Simulation summary

Q: What does PET-OMat-S (machine-learned potential) give for MgCoO3 (space group Pm-3m) (remark: without LO-TO splitting)?
A: The highest zone-center phonon frequency is 622 cm⁻¹.

Experimentally, CsBr (Pm-3m) has a highest zone-centre phonon of 76.39 cm⁻¹ (measured phonon dispersion).
Task: estimate the PBEsol result for CsCl-type CsBr (remark: without LO-TO splitting).
Answer: highest zone-center phonon frequency 69 cm⁻¹

Task: estimate the MACE-MPA-0 (machine-learned potential) result for GeSn2SiO8 (space group Cmm2) (remark: without LO-TO splitting).
Answer: highest zone-center phonon frequency 800 cm⁻¹

Task: estimate the GFN1-xTB (tight binding) result for SnSi3 (space group P3m1) (on the lattice of GeSi3) (remark: without LO-TO splitting).
Answer: highest zone-center phonon frequency 502 cm⁻¹

Task: estimate the PET-OMAD-S (machine-learned potential) result for GeSi2 (space group Imm2) (at 0.5 GPa) (remark: without LO-TO splitting).
Answer: highest zone-center phonon frequency 479 cm⁻¹

Task: estimate the PET-OMat-S (machine-learned potential) result for NaZn2In2 (space group I4/mmm) (remark: without LO-TO splitting).
Answer: highest zone-center phonon frequency 158 cm⁻¹

Q: What does PBEsol give for LaLuO3 (space group P3m1) (-0.75% uniaxial strain parallel to [11-20]) (remark: without LO-TO splitting)?
A: The highest zone-center phonon frequency is 528 cm⁻¹.

Q: What does PET-MAD-S 1.6 (machine-learned potential) give for Na2AlBC2 (space group P-6m2) (remark: without LO-TO splitting)?
A: The highest zone-center phonon frequency is 989 cm⁻¹.

Experimentally, CdS (F-43m) has a highest zone-centre phonon of 246 cm⁻¹ (film, 4.1 nm, 100 K, in situ resonant Raman).
Task: estimate the PBEsol result for zinc-blende CdS (space group F-43m) (remark: without LO-TO splitting).
Answer: highest zone-center phonon frequency 232 cm⁻¹

Q: What does r2SCAN give for CeIr5 (space group P6/mmm) (remark: without LO-TO splitting)?
A: The highest zone-center phonon frequency is 218 cm⁻¹.

Q: What does PBEsol give for osbornite (TiN) (+2% uniaxial strain parallel to [001]) (remark: without LO-TO splitting)?
A: The highest zone-center phonon frequency is 540 cm⁻¹.

Task: estimate the PET-OMat-S (machine-learned potential) result for Nb3Mo2N5 (space group C2/m) (remark: without LO-TO splitting).
Answer: highest zone-center phonon frequency 639 cm⁻¹

Task: estimate the PET-OMat-S (machine-learned potential) result for Mg2AsBr (space group R3m) (at 4 GPa) (remark: without LO-TO splitting).
Answer: highest zone-center phonon frequency 345 cm⁻¹

Task: estimate the PBE result for RuCoAl2 (space group P4/mmm) (remark: without LO-TO splitting).
Answer: highest zone-center phonon frequency 371 cm⁻¹

Task: estimate the PET-OMat-S (machine-learned potential) result for Ag2Mn2AsSb (space group P4mm) (remark: without LO-TO splitting).
Answer: highest zone-center phonon frequency 175 cm⁻¹

Task: estimate the MACE-MPA-0 (machine-learned potential) result for hexagonal NiSb (remark: without LO-TO splitting).
Answer: highest zone-center phonon frequency 245 cm⁻¹

Task: estimate the r2SCAN result for ordered AlP0.5As0.5 (space group P-4m2) (remark: without LO-TO splitting).
Answer: highest zone-center phonon frequency 417 cm⁻¹

Task: estimate the CHGNet 0.3.0 (machine-learned potential) result for NaSbTe2 (space group R-3m) (+2.4% uniaxial strain along [0001]) (remark: without LO-TO splitting).
Answer: highest zone-center phonon frequency 100 cm⁻¹

Task: estimate the SevenNet-l3i5 (machine-learned potential) result for B2 MgY (space group Pm-3m) (remark: without LO-TO splitting).
Answer: highest zone-center phonon frequency 180 cm⁻¹

Q: What does PBE give for SnWO5 (space group I4mm) (remark: without LO-TO splitting)?
A: The highest zone-center phonon frequency is 992 cm⁻¹.

Task: estimate the MACE-MPA-0 (machine-learned potential) result for PbB2GeO6 (space group R-3) (remark: without LO-TO splitting).
Answer: highest zone-center phonon frequency 1163 cm⁻¹

Task: estimate the MACE-MPA-0 (machine-learned potential) result for InGa4BN6 (space group P3m1) (remark: without LO-TO splitting).
Answer: highest zone-center phonon frequency 1010 cm⁻¹

Task: estimate the PBEsol result for Zr2SnSiO8 (space group Pmmm) (remark: without LO-TO splitting).
Answer: highest zone-center phonon frequency 841 cm⁻¹

Q: What does r2SCAN give for Ba4Zr3SnO12 (space group P4/mmm) ((001) plane strained biaxially by -2%) (remark: without LO-TO splitting)?
A: The highest zone-center phonon frequency is 691 cm⁻¹.

Task: estimate the PW91 result for ordered Cd0.5Zn0.5Se (space group R3m) ((0001) plane strained biaxially by +4.5%) (remark: without LO-TO splitting).
Answer: highest zone-center phonon frequency 204 cm⁻¹

In the lab, unstrained ZnS (F-43m) shows a highest zone-centre phonon of 278 cm⁻¹ (at 16 K, by Raman scattering).
Q: What does Stillinger-Weber (force field) give for sphalerite (ZnS) ((001) plane strained biaxially by -1.5%) (remark: without LO-TO splitting)?
A: The highest zone-center phonon frequency is 478 cm⁻¹.

Task: estimate the PET-MAD-S 1.6+D3(BJ) (machine-learned potential) result for ZnSiN2 (space group R3m) (remark: without LO-TO splitting).
Answer: highest zone-center phonon frequency 1024 cm⁻¹

Q: What does PBEsol give for Be2Cd2SeTe3 (space group C2) (remark: without LO-TO splitting)?
A: The highest zone-center phonon frequency is 478 cm⁻¹.

Task: estimate the MACE-MPA-0 (machine-learned potential) result for Y2CrCoO6 (space group P-6m2) (remark: without LO-TO splitting).
Answer: highest zone-center phonon frequency 720 cm⁻¹

Q: What does PBEsol give for TaW (space group Cmmm) (+1.2% biaxial strain in the (001) plane) (remark: without LO-TO splitting)?
A: The highest zone-center phonon frequency is 196 cm⁻¹.

Q: What does GFN1-xTB (tight binding) give for ordered Al0.5Ga0.5P (space group P-4m2) (remark: without LO-TO splitting)?
A: The highest zone-center phonon frequency is 369 cm⁻¹.

Q: What does PET-OMAD-S (machine-learned potential) give for VGe2Sb (space group R3m) (remark: without LO-TO splitting)?
A: The highest zone-center phonon frequency is 260 cm⁻¹.